tetragonal InAl2P2As (space group No. 119) (+1.5% (001) biaxial strain) was studied in GGA-PBEsol, where its mean atomic volume equals 23.1 Å^3/atom.

B32 lithium aluminide (+3% [111] uniaxial strain) was studied in PBE+D4, where its mean atomic volume equals 15.9 Å^3/atom.

Within r²SCAN, hexagonal Au2AgSn intermetallic (space group No. 187) is found to have a mean atomic volume of 21.7 Å^3/atom.

PbTiSe3 (space group P4mm) was studied in LAK, where its mean atomic volume equals 30.3 Å^3/atom.

Within GGA-PBEsol, hexagonal Ru3Rh intermetallic (space group No. 187) is found to have a mean atomic volume of 13.4 Å^3/atom.

Within PET-OMat-S (machine-learned potential), rock-salt calcium selenide (space group No. 225) is found to have a mean atomic volume of 26.6 Å^3/atom.

Within GGA-PBE, LaPb3 (space group Pm-3m) (at 4 GPa) is found to have a mean atomic volume of 28.6 Å^3/atom. When LaPb3 (Pm-3m) at ambient pressure is measured, the volume is 29.52 Å³/atom (diffraction).

CsCl-type TiRu was studied in AM05, where its mean atomic volume equals 14.1 Å^3/atom. As measured, it has a volume of 14.42 Å³/atom (diffraction).

minrecordite (CaZnC2O6) was studied in GGA-PBEsol, where its mean atomic volume equals 10.7 Å^3/atom.

tetragonal lithium cyanamide (space group No. 139) (-3% (001) biaxial strain) was studied in DFT-LDA, where its mean atomic volume equals 10.6 Å^3/atom. Experiment gives unstrained Li2CN2 (I4/mmm) a volume of 11.78 Å³/atom (diffraction).

trigonal ordered Cd0.5Hg0.5S (space group No. 156) was studied in DFT-LDA, where its mean atomic volume equals 24.2 Å^3/atom.

Within GGA-PBEsol, cubic palladium (space group No. 225) is found to have a mean atomic volume of 14.5 Å^3/atom. When Pd (Fm-3m) is measured, the volume is 14.71 Å³/atom (diffraction).

zinc-blende SiGe (space group F-43m) (at 1 GPa) was studied in PET-OMat-S (machine-learned potential), where its mean atomic volume equals 21.7 Å^3/atom.

Within GFN1-xTB (tight binding), orthorhombic GaAl2As3 (gallium aluminum arsenide) (space group No. 44) is found to have a mean atomic volume of 22.4 Å^3/atom.

wurtzite gallium phosphide (space group No. 186) was studied in rSCAN, where its mean atomic volume equals 20.5 Å^3/atom. When GaP (F-43m) is measured, the volume is 20.24 Å³/atom (diffraction).

B1 sodium fluoride (+1% (001) biaxial strain) was studied in PET-MAD-S 1.6+D3(BJ) (machine-learned potential), where its mean atomic volume equals 12.1 Å^3/atom. Experiment gives unstrained NaF (Fm-3m) a volume of 12.44 Å³/atom (303 K, diffraction).

Within rev-vdW-DF2, Zn2STe (space group P-4m2) is found to have a mean atomic volume of 24.1 Å^3/atom.

orthorhombic ordered Si0.5Ge0.25Sn0.25 (space group No. 42) (-1% [010] uniaxial strain) was studied in GGA-PBE, where its mean atomic volume equals 26.2 Å^3/atom.

Within PET-MAD-S 1.6 (machine-learned potential), tetragonal Ti2MoCN2 (space group No. 139) is found to have a mean atomic volume of 9.8 Å^3/atom.

Within PW91, hcp yttrium is found to have a mean atomic volume of 32.5 Å^3/atom. Measurements on it find a volume of 33.01 Å³/atom (diffraction).

body-centered cubic molybdenum was studied in PET-OMAD-S (machine-learned potential), where its mean atomic volume equals 15.3 Å^3/atom. When it is measured, the volume is 15.57 Å³/atom (diffraction).

Within DFT-LDA, tetragonal ordered Sc0.5In0.5N (space group No. 123) (superlattice, 1/1 stacking) is found to have a mean atomic volume of 11.5 Å^3/atom.

ZrMo2 Laves phase (+2.4% (001) biaxial strain) was studied in GGA-PBE, where its mean atomic volume equals 18.7 Å^3/atom. Experimentally, unstrained ZrMo2 (Fd-3m) has a volume of 17.92 Å³/atom (diffraction).

kotulskite (palladium monotelluride) (+0.75% (0001) biaxial strain) was studied in GGA-PBEsol, where its mean atomic volume equals 21.2 Å^3/atom. In the lab, unstrained PdTe (P63/mmc) shows a volume of 21.17 Å³/atom (diffraction).

Within GGA-PBEsol, tetragonal K2MgI4 (potassium magnesium iodide) (space group No. 139) is found to have a mean atomic volume of 40.6 Å^3/atom.

Within GGA-PBE, cubic antiperovskite MgCNi3 is found to have a mean atomic volume of 11.2 Å^3/atom.

Within GGA-PBEsol, wurtzite ZnO (space group P63mc) (-0.8% biaxial strain in the (0001) plane) is found to have a mean atomic volume of 11.7 Å^3/atom. In experiments on unstrained ZnO (P63mc), the volume is 11.90 Å³/atom (293 K, diffraction).

Within GGA-PBEsol, trigonal SrAs2O6 (space group No. 162) is found to have a mean atomic volume of 12.6 Å^3/atom.

Within SevenNet-l3i5+D3(BJ) (machine-learned potential), zinc-blende indium phosphide (+1.2% [111] uniaxial strain) is found to have a mean atomic volume of 25.7 Å^3/atom. In the lab, unstrained InP (F-43m) shows a volume of 25.03 Å³/atom (diffraction).

Within GGA-PBE, V2WCN2 (space group P3m1) is found to have a mean atomic volume of 9.4 Å^3/atom.

Within GGA-PBEsol, orthorhombic ordered Sn0.75Si0.25O2 (space group No. 71) is found to have a mean atomic volume of 11.1 Å^3/atom.

Within GGA-PBEsol, HfZr2CN2 (space group P3m1) is found to have a mean atomic volume of 12.0 Å^3/atom.